First-principles data

rhombohedral Pb1 Sn1 Te3 (R3m, #160) by r²SCAN+rVV10 → calculated band gap 0.00 eV
monoclinic Ag3 Cu3 Sn2 (Pm, #6), biaxially strained by +1.6% in the (001) plane by r²SCAN → longest distance from Cu to its first shell of neighbours 3.305 Å, strain normal to the (001) plane -2.662 %
AgInTe2 (P-4m2) by SevenNet-l3i5 (machine-learned potential) → volume 35.1 Å³ per atom [lab value: AgInTe2 (I-42d): volume 33.02 Å³/atom (diffraction)]
Mo6Co8Ni8Ge7 (Fm-3m) by PBE → largest spin moment on one atom 0.510 μB